Computed values

When C15 TaCo2 in Fd-3m is calculated with revPBE, the V/N is 12.9 Å^3/atom. In experiments on it, the volume is 12.59 Å³/atom (diffraction).
When Bi3(TeO6)(BO3) in P63 is calculated with r2SCAN0, the theoretical minimum vertical gap between the valence and conduction bands is 5.24 eV.
We ran DFT (PBE) on tetragonal scheelite bismuth vanadate and found that its cell length a is 5.166 Å and its unit-cell edge length c is 11.779 Å. In experiments on BiVO4 (I41/a), a = 5.147, c = 11.722 Å (tetragonal scheelite type).
When fluorite CdF2 in Fm-3m is calculated with HSE06+D3 (remark: of the electrons alone, at long wavelengths), the optical refractive index is 1.59 and the birefringence is 0.000. In experiments on CdF2 (Fm-3m), the refractive index is 1.56 (C1 (fluorite), at 589 nm).